crystal; symmetry; system; method; mean atomic volume [Å3/atom]; experiment
orthorhombic GeSi2O6; C222, no. 21; +2% uniaxial strain along [010]; PET-MAD-S 1.6+D3(BJ) (machine-learned potential); 14.5; -
monoclinic zinc metastannate; C2/m, no. 12; +3.6% uniaxial strain along [010]; PBEsol; 12.4; -
rhombohedral Al4HfZrC5; R3m, no. 160; -; PBEsol; 11.8; -
tetragonal Hg2SeTe; P-4m2, no. 115; -; LDA; 31.0; -
trigonal SiGe; P3m1, no. 156; -; PBEsol; 21.2; -
TiAl; P-6m2; at 12 GPa; MEAM (force field); 15.4; -
tetragonal KLiSnN2; P-4m2, no. 115; +1% biaxial strain in the (100) plane; r²SCAN; 17.4; -
rhombohedral CdHgSTe; R3m, no. 160; at 1.5 GPa; PBEsol; 28.7; -
Cu2GaAl2; P3m1; at 6 GPa; MACE-MPA-0 (machine-learned potential); 14.2; -
tetragonal CsAs4F13; I-4, no. 82; -; SevenNet-0 (machine-learned potential); 18.2; volume 17.10 Å³/atom (200 K, diffraction)
rhombohedral Cd2SnGeO6; R3, no. 146; +1.6% biaxial strain in the (0001) plane; PBE; 13.0; -
YLiS2O8; Amm2; at 10 GPa; LDA; 10.1; -
CaF2-type cobalt disilicide; -; -0.8% biaxial strain in the (001) plane; GFN1-xTB (tight binding); 13.6; unstrained CoSi2 (Fm-3m): volume 12.87 Å³/atom (diffraction)
NaGaSeTe; P63mc; -; r²SCAN+D3(BJ); 28.2; -
orthorhombic SnSiO4; Cmmm, no. 65; -1.5% biaxial strain in the (001) plane; PBE; 10.0; -
AlBAs2; R3m; -; PET-MAD-S 1.6 (machine-learned potential); 18.2; -